Comparing methods with experiment: volume

Na5Bi(P2O7)2 (P-1)
- calculated, r²SCAN: 12.64 Å³/atom
- expt.: 12.68 Å³/atom (diffraction)

PrPt5 (P6/mmm)
- calculated, r²SCAN: 18.53 Å³/atom
- calculated, r2SCAN-L: 18.84 Å³/atom
- calculated, MACE-MPA-0 (machine-learned potential): 18.94 Å³/atom
- calculated, PBE: 18.91 Å³/atom
- calculated, PBEsol: 17.95 Å³/atom
- expt.: 18.10 Å³/atom (diffraction)

C2H6N2S (P-1)
- calculated, r2SCAN+rVV10: 9.58 Å³/atom
- expt.: 10.06 Å³/atom (100 K, diffraction)

Ga2SbTe4Cl7 (P21/c)
- calculated, r2SCAN+rVV10: 30.84 Å³/atom
- expt.: 30.89 Å³/atom (123 K, diffraction)